First-principles data

Formula & Symmetry & Case & Method & Remark & Highest optical phonon frequency at Γ [cm^-1] & experimental value \\
\hline
ScB3N4 & P-43m & - & DFT (PBEsol) & without LO-TO splitting & 1004 & - \\
tetragonal ScZr2Al & No. 123 & - & r2SCAN meta-GGA & without LO-TO splitting & 290 & - \\
zinc-blende BP & F-43m & +3% shear strain between [110] and [001] & DFT (PBEsol) & without LO-TO splitting & 825 & unstrained BP (zinc blende, F-43m): highest zone-centre phonon = 794 cm⁻¹ (300 K, Raman scattering) \\
triclinic CF5NS2 & No. 2 & under 2 GPa & r2SCAN+D3(BJ) & without LO-TO splitting & 1981 & - \\
HfZrTiTeS5 & P1 & - & rVV10 & without LO-TO splitting & 310 & - \\
rhombohedral In4Ga3N7 & No. 160 & - & DFT (PBEsol) & without LO-TO splitting & 683 & - \\
Ni2In-type MnCoGe & - & -1.5% [11-20] uniaxial strain & DFT (PBEsol) & without LO-TO splitting & 312 & - \\
tetragonal MnFeIr2 & No. 119 & - & HSE06 hybrid DFT & without LO-TO splitting & 280 & - \\
A15 V3Ir & - & +3% strain along [001], no Poisson relaxation & HSE06 hybrid DFT & without LO-TO splitting & 312 & - \\
tetragonal CuSbSiTe4 & No. 82 & - & DFT (PBEsol) & without LO-TO splitting & 351 & - \\
monoclinic Rb2NaInI4 & No. 10 & - & PET-OMat-S (machine-learned potential) & without LO-TO splitting & 103 & - \\
tetragonal K4OI2 & No. 139 & - & r2SCAN meta-GGA & without LO-TO splitting & 289 & - \\
cubic Ti3Ag & No. 223 & (001) plane strained biaxially by -3% & r2SCAN meta-GGA & without LO-TO splitting & 317 & - \\
cubic NbOsSb & No. 216 & - & DFT (PBEsol) & without LO-TO splitting & 200 & - \\
cubic NbRu2Al & No. 225 & (001) plane strained biaxially by +1.5% & rev-vdW-DF2 & without LO-TO splitting & 300 & - \\
LaAs2P & Pm & - & PET-OMat-S (machine-learned potential) & without LO-TO splitting & 322 & - \\
orthorhombic CdHg2Zn2Se5 & No. 44 & - & r2SCAN meta-GGA & without LO-TO splitting & 212 & - \\
orthorhombic Mo6B3C & No. 38 & (001) plane strained biaxially by -1.5% & r2SCAN meta-GGA & without LO-TO splitting & 584 & - \\
orthorhombic SrCa2Ga4 & No. 71 & (001) biaxial strain, ε∥ = +3.6%, ε⊥ = 0 & HSE06 hybrid DFT & doubtful: differences from other cells or methods may come from unequal k-meshes, smearings or other settings; without LO-TO splitting & 187 & - \\
tetragonal Rh2ZnGe & No. 123 & - & PET-MAD-S 1.6 (machine-learned potential) & without LO-TO splitting & 232 & - \\
Y3SiC & Pm-3m & on the lattice of Sc3SiC & DFT (PBEsol) & without LO-TO splitting & 621 & - \\
orthorhombic Li4Al3 & No. 71 & - & DFT (PBEsol) & without LO-TO splitting & 393 & - \\
MoPt2-type VPt2 & - & (010) biaxial strain, ε∥ = -2.25%, ε⊥ = 0 & r2SCAN meta-GGA & without LO-TO splitting & 255 & - \\
hexagonal ZrS2 & No. 186 & - & r2SCAN+D3(BJ) & without LO-TO splitting & 353 & ZrS2 (1T trigonal, P-3m1): highest zone-centre phonon = 334 cm⁻¹ (300 K, micro-Raman spectroscopy) \\
tetragonal Sr2HfS4 & No. 139 & - & DFT (PBEsol) & without LO-TO splitting & 403 & - \\
rhombohedral Rb2K2HgP2 & No. 166 & - & PET-MAD-S 1.6+D3(BJ) (machine-learned potential) & without LO-TO splitting & 331 & - \\
trigonal Pt2S3Te & No. 156 & (0001) plane strained biaxially by -1.5% & rVV10 & without LO-TO splitting & 311 & - \\
hexagonal GdCuO2 & No. 194 & under 3 GPa & r2SCAN meta-GGA & without LO-TO splitting & 746 & - \\
monoclinic ScNbO4 & No. 12 & (001) plane strained biaxially by +1.6% & HSE06 hybrid DFT & without LO-TO splitting & 880 & - \\
tetragonal InGaS2 & No. 140 & - & DFT-LDA & without LO-TO splitting & 383 & - \\
tetragonal O & No. 136 & under 4.5 GPa & r2SCAN+D3(BJ) & without LO-TO splitting & 1637 & - \\
tetragonal In6PAs5 & No. 115 & - & GFN1-xTB (tight binding) & without LO-TO splitting & 335 & - \\